Calculations on Ac1 Cu1 Ge1 (P63/mmc) with r2SCAN yield an average volume per atom of 24.0 Å3/atom.
Calculations on ordered ZnTe0.8S0.2 (I-4m2) with r2SCAN+rVV10 yield a computed band-gap energy of 1.64 eV.
Calculations on Co3 S4 (Fd-3m) with r2SCAN yield an average volume per atom of 15.1 Å3/atom. When Co3 S4 (Fd-3m) is measured, the volume is 14.84 Å³/atom (diffraction).
Calculations on Fe1 O5 S1 (P-1) with r2SCAN+U yield a computed direct gap Eg^dir of 2.01 eV.
Calculations on Br2 Sr1 (P21/m) with r2SCAN yield a theoretical density of 3.94 g/cm3 and an atomisation energy per atom of 3.90 eV/atom. As measured, Br2 Sr1 (P4/n) has a density of 4216 kg/m³ (297 K) and a cohesive energy of 263.6 kcal/mol.
Calculations on Cl1 K1 O4 (C2/c) with r2SCAN yield an E_compound − E_competing phases of 42 meV atom⁻¹.
Calculations on Li2FeS2 (Pc) with r2SCAN yield a magnetic moment of 0.00 Bohr magnetons per atom.
Calculations on Li2CoCl4 (Imma) with r2SCAN+rVV10 yield a maximum local magnetic moment of 2.60 μB, a magnetisation μ0M of 0.00 T and a FM stabilisation energy against the most favourable competing order of -3 meV per magnetic atom. In experiments on Li2CoCl4 (Cmmm), the ordered moment is 2.1 μB (for Co, 1.5 K, zero-field neutron powder diffraction) and the saturation moment per atom is 0.34 μB (powder, in a saturating field, 2.5 K, SQUID magnetisation at 70 kOe).
Calculations on As1 Lu1 Ni1 (P63/mmc) with r2SCAN yield an average volume per atom of 17.2 Å3/atom.
With r2SCAN, we obtain for Au1 Li5 O4 (C2/m) a theoretical density of 4.85 g/cm3, an E_compound − E_competing phases of -17 meV atom⁻¹ and an atomisation energy per atom of 3.93 eV/atom.
With r2SCAN, we obtain for LiCuS (P63mc) a magnetic moment of 0.00 Bohr magnetons per atom.
Calculations on ZnCo4Fe3O8 (R-3m) with r2SCAN yield a maximum local magnetic moment of 3.58 μB, a magnetisation μ0M of 0.30 T and an absolute spin polarisation at the Fermi level of 35 %.
With r2SCAN, we obtain for CsCd2AlTe4 (P2) a formation energy of -0.72 eV/atom.
With HSE06, we obtain for Ac1 Li1 O8 S2 (P-3m1) a computed direct gap Eg^dir of 7.35 eV.
Calculations on ordered Sr0.5Ca0.5H2 (P21/m) with r2SCAN yield a theoretical density of 2.74 g/cm3, an E_compound − E_competing phases of 12 meV atom⁻¹ and an atomisation energy per atom of 2.86 eV/atom.
With PBE, we obtain for Ga1 N1 Sc3 (Pm-3m) a formation energy of -1.16 eV/atom.
With PBE, we obtain for Ag1 Bi1 Li2 (F-43m) a computed band-gap energy of 0.00 eV.
With PBE, we obtain for Na2HfSe3 (C2/m) a formation energy of -1.30 eV/atom.
With r2SCAN+rVV10, we obtain for Au1 Br6 Cu1 Na2 (Cm) (remark: the magnetic order is undecided) a maximum local magnetic moment of 0.26 μB, a magnetisation μ0M of 0.00 T and a FM stabilisation energy against the most favourable competing order of 6 meV per magnetic atom.
Calculations on NaFePdF6 (P312) with r2SCAN yield a maximum local magnetic moment of 4.02 μB, a magnetisation μ0M of 0.00 T and a FM stabilisation energy against the most favourable competing order of -2 meV per magnetic atom.
With r2SCAN+rVV10 fit to orders, Monte Carlo, we obtain for CoI2 (I-42d) a T_N (fit to magnetic configurations) of 130 K. When CoI2 (CdI2 type, P-3m1) is measured, the Néel temperature is 12 K.
With PBE, we obtain for Sb1 Ti3 (I4/mcm) an average volume per atom of 18.4 Å3/atom. Measurements on Sb1 Ti3 (Pm-3n) find a volume of 17.76 Å³/atom (diffraction).
With r2SCAN, we obtain for Cu3 Lu1 S4 Zn1 (Cc) a magnetic moment of 0.00 Bohr magnetons per atom.
With r2SCAN, we obtain for C2 Ca1 Mn1 O6 (R-3) a theoretical density of 3.19 g/cm3, an E_compound − E_competing phases of -1 meV atom⁻¹ and an atomisation energy per atom of 5.85 eV/atom. As measured, it has a density of 3.12 g/cm³ (kutnohorite).
With r2SCAN, we obtain for In2 La1 Pt1 (Cmcm) a formation energy of -0.90 eV/atom.
With r2SCAN+rVV10, we obtain for Cl2 Pt2 Se1 (Imm2) a theoretical density of 8.12 g/cm3, an E_compound − E_competing phases of 220 meV atom⁻¹, an atomisation energy per atom of 3.81 eV/atom and a Fermi-level density of states of 0.53 per eV per atom.
With r2SCAN, we obtain for As1 In1 Pd2 (P4/mmm) a formation energy of -0.18 eV/atom.
Calculations on CsAgO (I4/mmm) with PBE yield a computed direct gap Eg^dir of 1.46 eV.
Calculations on Ag2 As3 Ca3 Na1 (Amm2) with PBE yield a theoretical density of 4.76 g/cm3, an E_compound − E_competing phases of -1 meV atom⁻¹, an atomisation energy per atom of 3.13 eV/atom and a Fermi-level density of states of 0.002 per eV per atom.
With r2SCAN+rVV10, we obtain for Br3 Cs1 Sr1 (Pnma) a theoretical density of 3.84 g/cm3, an E_compound − E_competing phases of 19 meV atom⁻¹ and an atomisation energy per atom of 3.72 eV/atom.
Calculations on F8 Ge1 Th1 (Cmcm) with r2SCAN+rVV10 yield a formation energy of -3.54 eV/atom.
With r2SCAN, we obtain for Co1 Ge1 Rh1 (Cmcm) a theoretical density of 9.92 g/cm3, an E_compound − E_competing phases of 112 meV atom⁻¹, an atomisation energy per atom of 4.94 eV/atom and a Fermi-level density of states of 0.56 per eV per atom.